DFT results

NbCoTe2 (niobium cobalt telluride) (#14), sheet, 1 layer thick | DFT (PBE) | workfunction: 4.35 eV
GeCr2SiTe6 (#146), sheet, 2L | rVV10 | valence band maximum below the vacuum level: 5.15 eV
wurtzite InN (P63mc), O substituting for N, 1 in 18 | DFT (PBE) | length of lattice vector a: 3.589 Å | c-axis length: 5.807 Å | mean distance between the dopant and its 4 nearest neighbours: 2.262 Å | lattice volume change on a per-atom basis: 0.628 %
ordered TiSi0.625Ge0.375 (#10), neutral Si-site vacancy (site 4 of 4), vs. pure elements, 32 atoms/cell | DFT (r2SCAN) | energy of formation: 2.00 eV
beta-InSe (P63/mmc), sheet, 3 layers | PBE+D3(BJ) | conduction band minimum below the vacuum level: 4.74 eV [lab value: InSe (layered, R3m): electron affinity = 4.45 eV (few layers)]
tantalum pentoxide (#59) | DFT (PBE) | length of lattice vector a: 3.864 Å | unit-cell edge length b: 13.11 Å | c-axis length: 3.909 Å | ρ_calc: 7.414 g/cm³ | mean nearest-neighbour (NN) spacing: 1.912 Å | shortest interatomic distance d_min: 1.866 Å [lab value: Ta2O5 (phase not stated): density = 8.2 g/cm³ (given as specific gravity)]
ScGaAl2P4 (P4/mmm), (110) surface, 12.9 Å film | DFT-LDA (remark: doubtful: it includes the strain energy of another functional's geometry) | surface energy γ: 0.77 J/m^2
In3GaTe2Se2 (#156), substitutional As impurity at the Se site (next to 3 Ga), substitution level 1/8 | PBE+D3(BJ) | length of lattice vector a: 4.121 Å | c-axis length: 16.47 Å | mean distance between the dopant and its 3 nearest neighbours: 2.523 Å | lattice volume change on a per-atom basis: -1.232 %
SnSSe (#156), substitutional P impurity at the Se site (site 1 of 5), 6.67% P substitution | r²SCAN+D3(BJ) (remark: doubtful: the moment doesn't fit the electron count, so bands are partly filled on this k-mesh) | total magnetic moment per cell: 0.759 μB | largest single-site spin moment (m_max): 0.118 μB
iron (#225) | DFT (PBE) (remark: doubtful) | electronic density of states near the Fermi level (within about 0.2 eV): 1.740 states/eV per atom | avg. Fermi velocity vF: 3.525 10⁵ m/s
KPd2O3 (potassium palladium oxide) (#166), neutral K-site vacancy, vs. pure elements, 24 atoms/cell | DFT (PBEsol) | energy of formation: 2.62 eV
MgPb4SnS6 (magnesium lead tin sulfide) (#10) | SevenNet-l3i5 (machine-learned potential) (remark: without LO-TO splitting) | top zone-centre optical mode: 258 cm-1
ordered Sc0.5Ga0.5N(010) surface (#59), 6.7 Å thick layer | DFT (PBE) | surface energy γ: 0.87 J/m^2
Sr3CdIn2Al6Sb3 (#157) | PET-OMAD-S (machine-learned potential) | frequency of the highest optical mode at Γ in the computed cell: 271.4 cm-1 | alloy formation enthalpy from the P3m1 parent compounds SrInAl2Sb and SrCdAl2Sb: 1.737 meV per atom
gold, (111) film, approx. thickness 12 Å, Al instead of the outermost Au | DFT (PBEsol) | electronic density of states near the Fermi level (within about 0.2 eV): 0.416 states/eV per atom
V3Co2NiSi3 (vanadium cobalt nickel silicide) (#156) | DFT (PBE) | length of lattice vector a: 3.826 Å | c-axis length: 9.642 Å
w-boron nitride, substitutional S impurity at the N site, substitution level 1/18 | r²SCAN+D3(BJ) | calculated width of the largest electronic gap close to EF: 4.636 eV | calculated HOMO-LUMO gap: 0.000 eV [lab value: undoped BN (hexagonal, P63/mmc): band gap = 5.97 eV (bulk)]
intermetallic Pd3Li3Al2 (#25), substitutional Co impurity at the Pd site (site 1 of 2), substitution level 1/12 | DFT (PBE) | electronic density of states near the Fermi level (within about 0.4 eV): 0.463 states/eV per atom | spin polarisation in the vicinity of the Fermi level: -13.13 % | total magnetic moment per cell: 1.455 μB | largest single-site spin moment (m_max): 1.293 μB
intermetallic TiCo2Al (#123), neutral Al-on-Ti antisite defect, vs. pure elements, 32 atoms/cell | SevenNet-l3i5 (machine-learned potential) | energy of formation: -0.62 eV
Mg3ZnCd2Te6 (magnesium zinc cadmium telluride) (#157) | DFT (PBEsol) | K0: 40 GPa
ScTaC2 (scandium tantalum carbide) (#166), (11-20)-oriented surface, 4.8 Å thick layer | RPBE | workfunction: 3.42 eV
SnGeSSe3 (#6), neutral Se-site vacancy (site 2 of 6), vs. pure elements, 24 atoms/cell | PBE+D3(BJ) | energy of formation: 1.30 eV
KLiTa2O6 (potassium lithium tantalum oxide) (#146) | DFT (r2SCAN) | length of lattice vector a: 5.550 Å | c-axis length: 13.91 Å | ρ_calc: 6.765 g/cm³ | mean nearest-neighbour (NN) spacing: 2.007 Å | mean Ta–neighbor distance (6 nearest neighbors): 1.995 Å
vanadium(III) oxyfluoride (#59), sheet, 1 layer thick | PBE+D3(BJ) | magnetic moment per atom: 0.67 μ_B/atom
alpha-tin monosulfide(010) surface (#62), 8.1 Å thick layer | DFT (PBE) | conduction band minimum below the vacuum level: 4.00 eV [lab value: SnS (Pnma): electron affinity = 3.65 eV (single crystal, 300 K, XPS and IPES)]
TlBiSeTe(11-20) surface (#160), 4.4 Å thick layer | HSE06@PBE | valence band maximum below the vacuum level: 5.07 eV
ZrSnSe2Te2 (#10) | DFT-LDA | calculated VBM–CBM gap: 0.00 eV
B20 cobalt monosilicide, neutral B interstitial, supercell size: 32 atoms, chemical potential limit: Si-rich | DFT-LDA (remark: doubtful: it includes the strain energy of another functional's geometry) | energy of formation: 3.06 eV
KTlO (potassium thallium oxide) (#12) | DFT (PBEsol) | average volume per atom: 23.0 Å^3/atom [lab value: volume = 23.41 Å³/atom (diffraction)]
ordered Ga0.75Al0.25Sb(010) surface (#8), 10.8 Å thick layer | PBE+D4 (remark: doubtful: it includes the strain energy of another functional's geometry) | surface energy γ: 0.71 J/m^2
zinc blende tin carbide(110) surface, slab thickness 5.4 Å, H-passivated | HSE06@PBE | calculated VBM–CBM gap: 3.06 eV
cadmium metastannate (#12), substitutional Sb impurity at the Sn site, 25% Sb substitution | DFT (PBEsol) | length of lattice vector a: 12.03 Å | unit-cell edge length b: 3.274 Å | c-axis length: 7.450 Å | mean distance between the dopant and its 6 nearest neighbours: 2.059 Å | lattice volume change on a per-atom basis: 2.354 %